crystal	symmetry	theory	remark	top optical phonon [cm⁻¹]	expt.
trigonal CuGaOTe	P3m1	PBE	without LO-TO splitting	333	-
tetragonal WCrO6	P4/mmm	PET-OMat-S (machine-learned potential)	without LO-TO splitting	692	-
SiGe	P-3m1	LDA	without LO-TO splitting	491	Si0.5Ge0.5 (diamond-type random alloy, Fd-3m): highest zone-centre phonon 490 cm⁻¹ (film, 300 K, Raman scattering)
rhombohedral Li2Co3TaO8	R-3m	PBE	without LO-TO splitting	690	-
tetragonal Ru2Cu3Al5	P4/mmm	PBE	without LO-TO splitting	381	-
trigonal CdHgSeTe	P3m1	PBEsol	without LO-TO splitting	175	-
trigonal Hf2ZrC2N	P3m1	PET-MAD-S 1.6 (machine-learned potential)	without LO-TO splitting	635	-
orthorhombic SnGeSeTe	Pmc21	LDA	without LO-TO splitting	211	-